Calculated properties

formula & symmetry & case & method & remark & cell volume per atom [A^3/atom] & measured \\
\hline
La2Mn13Fe4B2 & C2/m, #12 & - & GGA-PBE & - & 13.2 & - \\
Mo5Cr2 & Fmmm, #69 & (001)-plane biaxial strain: -1% & MACE-MPA-0 (machine-learned potential) & - & 14.6 & - \\
LaCuPb & P63/mmc & - & GGA-PBEsol & - & 24.8 & - \\
Al4P3As & P-4m2 & +2.25% biaxial strain in the (001) plane & GFN1-xTB (tight binding) & - & 21.9 & - \\
Cs2TlBiBr6 & Fm-3m, #225 & (001)-plane biaxial strain: -2.25% & SevenNet-l3i5+D3(BJ) (machine-learned potential) & - & 40.4 & - \\
ReO3 & P6322, #182 & (0001)-plane biaxial strain: +1.5% & GGA-PBE & - & 11.7 & unstrained ReO3 (Pm-3m): volume = 13.02 Å³/atom (diffraction) \\
RuCo & Pm-3m, #221 & - & SCAN & doubtful & 12.4 & - \\
TaP & I41md, #109 & - & MACE-MPA-0 (machine-learned potential) & - & 15.5 & - \\
SiCO4 & P21 & +2.4% biaxial strain in the (010) plane & r²SCAN & - & 11.1 & - \\
IrCo2Al6 & P4/mmm & at 4 GPa & LDA & - & 14.6 & - \\
AlN & Fm-3m & -4.5% biaxial strain in the (110) plane & r²SCAN & - & 7.7 & unstrained AlN (P63mc): volume = 10.43 Å³/atom (diffraction) \\
Bi2Se & P-3m1, #164 & - & GFN1-xTB (tight binding) & doubtful: it relaxed to a cell whose proportions differ from the given one's by over 8% & 28.5 & - \\
La2YScO6 & Amm2 & at 15 GPa & GGA-PBEsol & - & 13.5 & - \\
LaY & P-6m2, #187 & pressure: 4 GPa & r²SCAN & - & 31.8 & - \\
Na2TiMoO6 & R3, #146 & (0001)-plane biaxial strain: +1.5% & GGA-PBEsol & - & 11.5 & - \\
TiPtSe4 & P21/m, #11 & - & rev-vdW-DF2 & - & 21.8 & - \\
Al2NP & P3m1, #156 & (0001)-plane biaxial strain: -1.5% & GGA-PBE & - & 14.9 & - \\
K2BiNbO6 & Fm-3m, #225 & - & GGA-PBE & - & 14.0 & - \\
K2AgSbBr6 & Fm-3m, #225 & - & PET-OMat-S (machine-learned potential) & - & 35.6 & - \\
HfSnGe2O8 & Cmm2, #35 & (001)-plane biaxial strain: +2.25% & LAK & - & 11.3 & - \\
orthorhombic perovskite RbNbO3 & - & - & GGA-PBEsol & - & 13.4 & volume = 13.63 Å³/atom (300 K, diffraction) \\
AuGaTe2 & R-3m, #166 & pressure: 2 GPa & PBE+D3 & - & 23.7 & - \\
MgFe2O4 & I41/amd, #141 & - & rigid-ion Morse (force field) & doubtful & 10.3 & MgFe2O4 (P4122): volume = 9.98 Å³/atom (diffraction) \\
Pb5Ge7 & P3, #143 & - & GGA-PBE & - & 31.4 & - \\